{"formula": "TiMoN2", "sg": "P-3m1", "xc": "PBE", "density of states within about 0.2 eV of the Fermi energy [states/eV per atom]": 0.296, "Fermi-surface average of vF [10⁵ m/s]": 3.600}
{"formula": "Ca2CrO4", "sg": "I4/mmm", "case": "under biaxial strain of +3% in the (001) plane, other dimensions fixed", "xc": "PBE", "density of states within about 0.2 eV of the Fermi energy [states/eV per atom]": 0.464, "electron spin polarization in an energy window around EF [%]": 99.54, "largest local spin magnetic moment μ_spin [Bohr magnetons]": 1.845, "energy difference ΔE with respect to the unstrained lattice [meV per atom]": 20.65, "direction-averaged in-plane stress σip (positive for tension) [GPa]": 8.703}
{"formula": "Ta", "sg": "Im-3m", "case": "at 20 GPa", "xc": "AM05", "density of states within about 0.2 eV of the Fermi energy [states/eV per atom]": 1.187, "Fermi-surface average of vF [10⁵ m/s]": 6.794, "direction-averaged Drude plasma frequency [eV]": 9.960, "ρ0λ averaged over transport directions [10⁻¹⁶ Ω m²]": 3.812, "experiment": "Ta (Im-3m) at ambient pressure: plasma energy = 6.2 eV"}
{"formula": "Mg2LiGe", "sg": "F-43m", "xc": "AM05", "remark": "doubtful", "density of states within about 0.2 eV of the Fermi energy [states/eV per atom]": 0.395, "Fermi-surface average of vF [10⁵ m/s]": 7.785}
{"formula": "Cu2Sb2Se5", "case": "nanosheet, under an in-plane biaxial strain of +2%", "xc": "WC", "density of states within about 0.2 eV of the Fermi energy [states/eV per atom]": 0.676}
{"formula": "Ag2Al3", "sg": "P-3m1", "xc": "r²SCAN+D4", "density of states within about 0.2 eV of the Fermi energy [states/eV per atom]": 0.275}
{"formula": "Cd3SSeTe", "sg": "P3m1", "xc": "LDA+SOC", "density of states within about 0.2 eV of the Fermi energy [states/eV per atom]": 0.234}
{"formula": "GaSb2BN4", "sg": "Pmm2", "xc": "LDA", "density of states within about 0.2 eV of the Fermi energy [states/eV per atom]": 0.371}
{"formula": "WNb", "sg": "Cmmm", "case": "in the unit cell of WMo", "xc": "LDA", "density of states within about 0.2 eV of the Fermi energy [states/eV per atom]": 0.554, "Fermi-surface average of vF [10⁵ m/s]": 8.369}
{"formula": "Pd2GeIn", "sg": "C222", "case": "at 10 GPa", "xc": "PBEsol+SOC", "density of states within about 0.2 eV of the Fermi energy [states/eV per atom]": 0.465, "Fermi-surface average of vF [10⁵ m/s]": 5.944}
{"formula": "Ni2Cu2N", "sg": "P4/mmm", "xc": "PBE", "remark": "doubtful", "density of states within about 0.2 eV of the Fermi energy [states/eV per atom]": 0.618, "electron spin polarization in an energy window around EF [%]": -38.63}
{"formula": "Ni3Cu4", "sg": "I4/mmm", "xc": "WC", "density of states within about 0.2 eV of the Fermi energy [states/eV per atom]": 0.891, "electron spin polarization in an energy window around EF [%]": -39.52, "largest local spin magnetic moment μ_spin [Bohr magnetons]": 0.412}
{"formula": "ordered GaP0.5Sb0.5", "sg": "R3m", "xc": "LDA", "density of states within about 0.2 eV of the Fermi energy [states/eV per atom]": 0.053}
{"formula": "AgTe2Se", "sg": "I4/mmm", "case": "-1.5% uniaxial strain along [001]", "xc": "r²SCAN", "remark": "doubtful", "density of states within about 0.2 eV of the Fermi energy [states/eV per atom]": 0.504, "energy difference ΔE with respect to the unstrained lattice [meV per atom]": 1.486}
{"formula": "BiTe", "sg": "R-3m", "xc": "PBE+D3(BJ)", "density of states within about 0.2 eV of the Fermi energy [states/eV per atom]": 0.604, "Fermi-surface average of vF [10⁵ m/s]": 11.91, "relative energy vs. the P-3m1 polymorph [meV per atom]": 101.0}
{"formula": "MnGaSe2Br", "sg": "P2/m", "xc": "LDA (VWN)", "remark": "not the ground state", "density of states within about 0.2 eV of the Fermi energy [states/eV per atom]": 0.282, "electron spin polarization in an energy window around EF [%]": 18.40, "largest local spin magnetic moment μ_spin [Bohr magnetons]": 4.026}
{"formula": "RuIrSi4", "sg": "R-3m", "case": "+1% biaxial strain in the (0001) plane", "xc": "SCAN", "density of states within about 0.2 eV of the Fermi energy [states/eV per atom]": 0.512}
{"formula": "T′-Pr2CuO4", "sg": "I4/mmm", "xc": "PBE", "density of states within about 0.2 eV of the Fermi energy [states/eV per atom]": 1.739, "electron spin polarization in an energy window around EF [%]": 95.49, "largest local spin magnetic moment μ_spin [Bohr magnetons]": 1.710, "experiment": "ordered moment = 0.4 μB (for Cu, neutron diffraction)"}
{"formula": "RuCoNi2Al5", "sg": "Pmm2", "case": "at 16 GPa", "xc": "RPBE", "density of states within about 0.2 eV of the Fermi energy [states/eV per atom]": 0.780, "electron spin polarization in an energy window around EF [%]": -14.88}
{"formula": "zinc-blende TaN", "xc": "PW91", "density of states within about 0.2 eV of the Fermi energy [states/eV per atom]": 0.642, "Fermi-surface average of vF [10⁵ m/s]": 3.858}
{"formula": "CoAgAl2", "sg": "P4/mmm", "case": "+2% strain along the [001] axis, no transverse cell relaxation", "xc": "PBEsol", "density of states within about 0.2 eV of the Fermi energy [states/eV per atom]": 0.351, "Fermi-surface average of vF [10⁵ m/s]": 5.883, "electron spin polarization in an energy window around EF [%]": 5.17, "largest local spin magnetic moment μ_spin [Bohr magnetons]": 0.496}
{"formula": "CoPtNi2", "sg": "R-3m", "xc": "vdW-DF", "density of states within about 0.2 eV of the Fermi energy [states/eV per atom]": 1.332, "Fermi-surface average of vF [10⁵ m/s]": 2.891, "electron spin polarization in an energy window around EF [%]": -73.01, "largest local spin magnetic moment μ_spin [Bohr magnetons]": 1.787}
{"formula": "Ag5CuSn2", "sg": "Pmm2", "case": "+1.5% strain applied along the [100] axis", "xc": "SCAN", "density of states within about 0.2 eV of the Fermi energy [states/eV per atom]": 0.241}
{"formula": "AlB3As4", "sg": "Imm2", "xc": "r²SCAN", "remark": "doubtful", "density of states within about 0.2 eV of the Fermi energy [states/eV per atom]": 0.042}